Calculations on ordered CdS0.5Se0.25Te0.25 (#5) with PBEsol yield an energy relative to the P-4m2 order of -5.533 meV/atom and a hole mass (harmonic mean over directions) of 0.206 m_e.
Calculations on ordered Mg0.5Hg0.5BeTe2 (#160) with MACE-MPA-0+D3(BJ) (machine-learned potential) yield a formation energy of -0.28 eV/atom.
Calculations on ZnBi2 (P-3m1) (+5.4% shear strain between [1-100] and [0001]) with optB88-vdW yield a mean Fermi velocity of 6.601 10⁵ m/s and a shear stress of 0.478 GPa.
With TASK, we obtain for CaTaO2 (C2/m) (on the lattice of CaVO2) a density of states within about 0.4 eV of the Fermi level of 0.336 states/eV per atom.
With CHGNet 0.3.0+D3(BJ) (machine-learned potential), we obtain for WS2 (#187) a volume of 18.5 Å³/atom. Experiment gives WS2 (R3m) a volume of 17.74 Å³/atom (diffraction).
With WC, we obtain for ZrCoPtAl (F-43m) a magnetic moment of 0.38 μB/atom.
With r²SCAN, we obtain for Ba3HfTi2O9 (#38) (-2.25% biaxial strain in the (010) plane, other dimensions held) (remark: doubtful) an energy relative to the unstrained cell of 17.84 meV/atom.
Calculations on V2Pt3 (#71) (+3% biaxial strain in the (100) plane, other dimensions held) with PBEsol yield a density of states within about 0.2 eV of the Fermi level of 0.856 states/eV per atom, an energy relative to the unstrained cell of 46.56 meV/atom and a mean in-plane stress, positive in tension of 16.51 GPa.
Calculations on C22H12S2 (#4) (at 4 GPa) with M06-SX yield a calculated band gap of 1.98 eV.
With r²SCAN, we obtain for Na2ScBiSe2S2 (#10) (+0.5% biaxial strain in the (001) plane) (remark: doubtful) an electron effective mass of 0.81 m_e.
Calculations on Ru3RhPt2 (#156) with PBEsol yield a formation energy of 0.00 eV/atom.
Calculations on ordered Sn0.5Ge0.5Se0.5Te0.5 (#160) with vdW-DF3-opt1 (remark: doubtful: the k-points may have missed a band edge, or a crossing of bands) yield a calculated band gap of 0.24 eV.